MnInGaO4 (R3m) by PBE (remark: not the ground state) => atomic volume 12.5 Å³ per atom
SnO, two-dimensional (2D) nanosheet by LDA (remark: without LO-TO splitting) => highest optical phonon frequency at Γ 586 cm⁻¹
NiAg2Cu4 (#107), under biaxial strain of -3% in the (001) plane by revTPSS => computed energy gap 0.00 eV
TaWCN (#156) by PET-OMat-S (machine-learned potential) => lowest zone-center optical phonon frequency (negative if imaginary) 63.36 cm⁻¹
InAlPAs (#160) by MACE-MPA-0 (machine-learned potential) => E_f -0.34 eV atom⁻¹
Ga3Al3NP5 (#25) by PBE => harmonic average of the effective mass of holes over crystal directions 0.294 mₑ
NiC3P4 (#121), under 4 GPa pressure by PBE => a 4.501 Å, c 8.873 Å, density 4.038 g cm⁻³, mean distance to the closest neighbouring atom 1.909 Å
YAlN2 (#187) by LDA => lowest zone-center optical phonon frequency (negative if imaginary) -352.6 cm⁻¹
SnGeSb2TeSe4 (#8) by PET-OMat-S (machine-learned potential) => E_f -0.23 eV atom⁻¹
Ni6BC2 (#189) by r2SCAN => electronic DOS in a window of about ±0.2 eV centered on the Fermi energy 0.427 states/eV per atom
Pt5B (I4/mmm) by PET-OMat-S (machine-learned potential) => atomic volume 14.6 Å³ per atom
Sc4AlBN6 (#156), at the lattice parameters of Ga4AlBN6 by PBEsol => computed minimum direct energy gap 2.408 eV
In2PAs (P-4m2) by HSE06 => computed minimum direct energy gap 0.659 eV
Cu2GeO2 (#15) by SCAN (remark: doubtful) => harmonic average of the effective mass of holes over crystal directions 1.412 mₑ
cubic BaTiO3 (Pm-3m) by PBE+U (remark: doubtful) => harmonic average of the effective mass of holes over crystal directions 1.186 mₑ
2H-BaMnO3 (#194), under 1.5 GPa pressure by PBE (remark: not the ground state) => largest atomic spin magnetic moment 2.803 μ_B [lab value: BaMnO3 (P63/mmc) at ambient pressure: ordered moment = 1.31 μB (for Mn, 1.7 K, neutron powder diffraction)]
Y2ScInN4 (#160), under biaxial strain of -3% in the (0001) plane by PET-MAD-S 1.6 (machine-learned potential) => atomic volume 12.7 Å³ per atom
Ta2Nb3N5 (C2/m), at 8 GPa by optB88-vdW => electronic DOS in a window of about ±0.2 eV centered on the Fermi energy 0.358 states/eV per atom
IrNi3Ge2Si2 (#6), under biaxial strain of +1.5% in the (100) plane by PBEsol => a 5.192 Å, cell parameter along the b axis 3.463 Å, c 5.932 Å, density 8.870 g cm⁻³, mean distance to the closest neighbouring atom 2.337 Å, shortest Ge–X distance (X in the first shell) 2.355 Å
GeSi4C4Sn (#156) by AM05 => electronic DOS in a window of about ±0.2 eV centered on the Fermi energy 0.129 states/eV per atom
CdIn2GeO6 (P-6m2) by MACE-MPA-0 (machine-learned potential) => elastic stiffness constant C44 34.61 GPa, Poisson's ratio (Voigt–Reuss–Hill average) 0.348, polycrystalline longitudinal sound velocity 4.381 km/s, polycrystalline transverse sound velocity 2.115 km/s, elastic Debye temperature θD 295.0 K
vacancy-ordered double perovskite Cs2SnCl6 by PBEsol => εs 6.1
In2GaScAs4 (P3m1) by MACE-MPA-0+D3(BJ) (machine-learned potential) => bulk modulus 57 GPa
GeSi7 (#215), under biaxial strain of -1.2% in the (001) plane by PBE => atomic volume 20.6 Å³ per atom